Q: What does DFT (r2SCAN) give for Sc2SrTe4 (Pnma)?
A: The shear modulus is 25 GPa and the Young's modulus is 64 GPa.

Task: estimate the DFT (r2SCAN) result for MoN3Y (C2/c).
Answer: shear modulus 43 GPa and Young's modulus 105 GPa

Task: estimate the DFT (r2SCAN) result for Ba2NbO6Y (Fm-3m).
Answer: shear modulus 85 GPa and Young's modulus 214 GPa
Measurements on it find a Young's modulus of 217 GPa (nanoindentation).

Q: What does r2SCAN+rVV10 give for In5P3S3 (Pmm2)?
A: The shear modulus is 18 GPa and the Young's modulus is 46 GPa.

Q: What does DFT (r2SCAN) give for MgNiSi2 (P21/m)?
A: The shear modulus is 48 GPa and the Young's modulus is 126 GPa.

Q: What does DFT (r2SCAN) give for CoLa4Sn (C2/m)?
A: The shear modulus is 16 GPa and the Young's modulus is 41 GPa.

Q: What does DFT (r2SCAN) give for AlTb3 (Pm-3m)?
A: The shear modulus is 35 GPa and the Young's modulus is 86 GPa.

Q: What does DFT (r2SCAN) give for Y4NiGe8 (Pmm2)?
A: The shear modulus is 53 GPa and the Young's modulus is 130 GPa.

Task: estimate the DFT (r2SCAN) result for TiAs (P63/mmc).
Answer: shear modulus 79 GPa and Young's modulus 197 GPa

Q: What does DFT (r2SCAN) give for Hf2S (P63/mmc)?
A: The shear modulus is 82 GPa and the Young's modulus is 205 GPa.

Q: What does DFT (r2SCAN) give for CrB-type SiY?
A: The shear modulus is 70 GPa and the Young's modulus is 168 GPa.

Task: estimate the r2SCAN+rVV10 result for SrCuSF (P4/nmm).
Answer: shear modulus 39 GPa and Young's modulus 101 GPa

Task: estimate the DFT (r2SCAN) result for Au4EuSi2 (Cmmm).
Answer: shear modulus 33 GPa and Young's modulus 90 GPa

Q: What does DFT (r2SCAN) give for GdKTe6Th (Imm2)?
A: The shear modulus is 13 GPa and the Young's modulus is 34 GPa.

Task: estimate the DFT (r2SCAN) result for Zr4Co2In5 (P2/m).
Answer: shear modulus 61 GPa and Young's modulus 151 GPa

Q: What does DFT (r2SCAN) give for Ba3Ta2O8 (R-3m)?
A: The shear modulus is 28 GPa and the Young's modulus is 74 GPa.

Q: What does DFT (r2SCAN) give for InSr (Pm-3m)?
A: The shear modulus is 19 GPa and the Young's modulus is 46 GPa.

Task: estimate the DFT (r2SCAN) result for O3Tl2Zr (Pnma).
Answer: shear modulus 23 GPa and Young's modulus 56 GPa

Q: What does DFT (r2SCAN) give for rhombohedral Sb2Te3 (R-3m)?
A: The shear modulus is 15 GPa and the Young's modulus is 36 GPa.
Experimentally, it has a shear modulus of 18 GPa (polycrystal, 300 K, resonant ultrasound) and a Young's modulus of 45 GPa (polycrystal, 300 K, resonant ultrasound).

Task: estimate the DFT (r2SCAN) result for Li2Sn3Sr2 (Cmcm).
Answer: shear modulus 22 GPa and Young's modulus 55 GPa

Task: estimate the DFT (r2SCAN) result for CaPt4Ga2 (I4/mmm).
Answer: shear modulus 26 GPa and Young's modulus 73 GPa

Task: estimate the DFT (r2SCAN) result for Ga3GeNi4 (R3).
Answer: shear modulus 75 GPa and Young's modulus 196 GPa

Task: estimate the DFT (r2SCAN) result for Pd3Sc2 (Cmcm).
Answer: shear modulus 28 GPa and Young's modulus 78 GPa

Task: estimate the DFT (r2SCAN) result for N3OTi8 (C2/m).
Answer: shear modulus 83 GPa and Young's modulus 217 GPa

Task: estimate the DFT (r2SCAN) result for Ti5VC3 (C2/m).
Answer: shear modulus 120 GPa and Young's modulus 301 GPa

Q: What does DFT (r2SCAN) give for Ni4P2Ti (P42/mnm)?
A: The shear modulus is 78 GPa and the Young's modulus is 209 GPa.

Task: estimate the DFT (r2SCAN) result for Sb2ScZr3 (I4mm).
Answer: shear modulus 41 GPa and Young's modulus 109 GPa

Q: What does DFT (r2SCAN) give for O6RbSe2Y (Pnma)?
A: The shear modulus is 17 GPa and the Young's modulus is 42 GPa.

Task: estimate the DFT (r2SCAN) result for GaN3Sc4 (P63/mmc).
Answer: shear modulus 113 GPa and Young's modulus 271 GPa

Task: estimate the DFT (r2SCAN) result for Cr2O3 (R-3c).
Answer: shear modulus 118 GPa and Young's modulus 304 GPa
In the lab, it shows a shear modulus of 129 GPa and a Young's modulus of 276 GPa (probably elevated).

Task: estimate the DFT (r2SCAN) result for Ge3Zr5 (P63/mcm).
Answer: shear modulus 80 GPa and Young's modulus 200 GPa

Q: What does DFT (r2SCAN) give for ordered Ta0.5Nb0.5O2 (I41)?
A: The shear modulus is 92 GPa and the Young's modulus is 244 GPa.